- cubic Co₇Sn [Fm-3m, No. 225]: SCAN average DOS within approximately ±0.2 eV of the Fermi level 0.491 states/eV per atom, DOS spin polarization near EF -19.69 %, maximum local spin moment 1.671 Bohr magnetons
- cubic Nb₆NiPt [Pm-3, No. 200]: HISS+SOC average DOS within approximately ±0.2 eV of the Fermi level 0.699 states/eV per atom
- AgPdNiGa [Pmmm]: PBEsol+SOC average DOS within approximately ±0.2 eV of the Fermi level 0.287 states/eV per atom
- MoPd2Ag [P4/mmm], at 16 GPa: PBEsol average DOS within approximately ±0.2 eV of the Fermi level 1.118 states/eV per atom, mean Fermi speed 2.714 10⁵ m/s, DOS spin polarization near EF 32.42 %, maximum local spin moment 1.770 Bohr magnetons
- monoclinic AgNiO₂ [C2/c, No. 15]: AM05+SOC average DOS within approximately ±0.2 eV of the Fermi level 0.419 states/eV per atom, maximum local spin moment 0.565 Bohr magnetons, largest single-atom μ_orb (magnitude) 0.045 Bohr magnetons [experimental value: AgNiO2 (2H hexagonal, charge-ordered sqrt3 x sqrt3 cell, P6322): ordered moment = 1.522 μB (for Ni, 4 K, neutron powder diffraction)]
- hexagonal YGaSn [P6/mmm, No. 191], keeping the PuGaSn lattice: PBEsol average DOS within approximately ±0.2 eV of the Fermi level 0.496 states/eV per atom
- tetragonal W₂RuCu [P4/mmm, No. 123]: WC average DOS within approximately ±0.2 eV of the Fermi level 0.611 states/eV per atom, mean Fermi speed 4.684 10⁵ m/s
- rhombohedral HfTi₂Cr₂N₅ [R3m, No. 160], (10-10) in-plane biaxial strain of -3.6%, no out-of-plane cell relaxation: r2SCAN average DOS within approximately ±0.2 eV of the Fermi level 0.268 states/eV per atom, DOS spin polarization near EF -26.95 %, maximum local spin moment 2.260 Bohr magnetons, direction-averaged in-plane stress σip (positive for tension) -27.98 GPa
- L12 Fe3Ga [Pm-3m], -2.25% uniaxial strain along [111], other dimensions held: PBEsol average DOS within approximately ±0.2 eV of the Fermi level 0.581 states/eV per atom, mean Fermi speed 2.656 10⁵ m/s, DOS spin polarization near EF 4.62 %, maximum local spin moment 2.266 Bohr magnetons, magnetocrystalline anisotropy energy E_MCA (positive favors an easy axis) -0.012 meV/atom, K_MCA (> 0 for an easy axis) -0.164 MJ/m³ [experimental value: unstrained Fe3Ga (Fm-3m): ordered moment = 1.7 μB (for Fe)]
- hexagonal InNi₅ [P-62m, No. 189]: PBEsol average DOS within approximately ±0.2 eV of the Fermi level 1.392 states/eV per atom, DOS spin polarization near EF -51.70 %, maximum local spin moment 0.340 Bohr magnetons
- cubic IrMn₇ [Fm-3m, No. 225]: BLYP average DOS within approximately ±0.2 eV of the Fermi level 1.469 states/eV per atom, DOS spin polarization near EF 11.19 %, maximum local spin moment 0.256 Bohr magnetons
- tetragonal CrAl₃ [I4/mmm, No. 139], +2% strain applied along the [001] axis: HSE06 (remark: not the ground state) average DOS within approximately ±0.2 eV of the Fermi level 0.233 states/eV per atom, DOS spin polarization near EF -25.00 %, maximum local spin moment 3.157 Bohr magnetons
- monoclinic AgAuS₂ [C2/m, No. 12], biaxially strained by +2.25% in the (010) plane: LDA average DOS within approximately ±0.2 eV of the Fermi level 0.114 states/eV per atom
- rhombohedral Pt₃Cu₄ [R3m, No. 160], biaxially strained by -1.5% in the (10-10) plane: PBEsol average DOS within approximately ±0.2 eV of the Fermi level 0.506 states/eV per atom, ΔE vs. the undeformed cell 7.265 meV/atom, direction-averaged in-plane stress σip (positive for tension) -5.824 GPa
- rhombohedral Rh₃In₄ [R-3m, No. 166]: HSEsol average DOS within approximately ±0.2 eV of the Fermi level 0.389 states/eV per atom
- Nb8Re [I4/mmm], at 16 GPa: r2SCAN+rVV10 average DOS within approximately ±0.2 eV of the Fermi level 0.972 states/eV per atom
- orthorhombic Ag₂Se₃ [Immm, No. 71]: HSE06 average DOS within approximately ±0.2 eV of the Fermi level 0.205 states/eV per atom
- tetragonal Cs₂Sc₂Bi₂S [I4/mmm, No. 139]: rVV10 average DOS within approximately ±0.2 eV of the Fermi level 0.297 states/eV per atom
- PdHg6 [R-3m], on the lattice of PdAu6: r2SCAN average DOS within approximately ±0.2 eV of the Fermi level 0.346 states/eV per atom
- ScPt2Ga [Cmcm]: PBEsol average DOS within approximately ±0.2 eV of the Fermi level 0.451 states/eV per atom, Hill shear modulus 52.95 GPa, VRH-averaged elastic modulus E 143.4 GPa, Poisson's ratio νH in the Hill approximation 0.355, longitudinal wave speed cL in a polycrystal 4.267 km/s, vt (polycrystal) 2.026 km/s
- CrTe2, sheet: r2SCAN average DOS within approximately ±0.2 eV of the Fermi level 0.425 states/eV per atom, DOS spin polarization near EF 48.36 %, maximum local spin moment 3.101 Bohr magnetons
- tetragonal CaCoSn₂ [P4/nmm, No. 129], 6 GPa: LDA average DOS within approximately ±0.2 eV of the Fermi level 0.700 states/eV per atom
- tetragonal SmIrAl₆ [P4/mmm, No. 123]: PBEsol+SOC (remark: not the ground state) average DOS within approximately ±0.2 eV of the Fermi level 1.322 states/eV per atom, maximum local spin moment 5.376 Bohr magnetons, largest single-atom μ_orb (magnitude) 1.878 Bohr magnetons
- YNi2Mg3 [P6/mmm]: r2SCAN+rVV10 average DOS within approximately ±0.2 eV of the Fermi level 0.597 states/eV per atom
- trigonal Tl₂CrF₆ [P-3m1, No. 164]: PBEsol average DOS within approximately ±0.2 eV of the Fermi level 0.775 states/eV per atom, DOS spin polarization near EF 100 %, Hill shear modulus 8.39 GPa, VRH-averaged elastic modulus E 22.94 GPa, c11 49.96 GPa, c12 29.11 GPa
- RuAl3 [P63/mmc], -1% biaxial strain in the (11-20) plane: LDA average DOS within approximately ±0.2 eV of the Fermi level 0.267 states/eV per atom
- cubic Cu₃PO₄ [P-43m, No. 215]: PBEsol+D3(BJ) average DOS within approximately ±0.2 eV of the Fermi level 0.245 states/eV per atom
- IrNi8 [I4/mmm]: optB88-vdW average DOS within approximately ±0.2 eV of the Fermi level 1.549 states/eV per atom, DOS spin polarization near EF -58.30 %, maximum local spin moment 0.652 Bohr magnetons
- cubic PuRh₃ [Pm-3m, No. 221], biaxially strained by +2% in the (110) plane: MS-B86bl average DOS within approximately ±0.2 eV of the Fermi level 4.408 states/eV per atom, mean Fermi speed 0.972 10⁵ m/s, ΔE vs. the undeformed cell 13.24 meV/atom, direction-averaged in-plane stress σip (positive for tension) 6.735 GPa
- tetragonal Nb₅Mo [P4/mmm, No. 123]: HSE06 average DOS within approximately ±0.2 eV of the Fermi level 0.919 states/eV per atom
- orthorhombic Cr₅Si [Cmmm, No. 65]: SCAN average DOS within approximately ±0.2 eV of the Fermi level 0.414 states/eV per atom
- trigonal Ir₇Fe₂ [P-31m, No. 162]: PBEsol (remark: not the ground state) average DOS within approximately ±0.2 eV of the Fermi level 1.050 states/eV per atom, DOS spin polarization near EF 5.90 %, maximum local spin moment 2.173 Bohr magnetons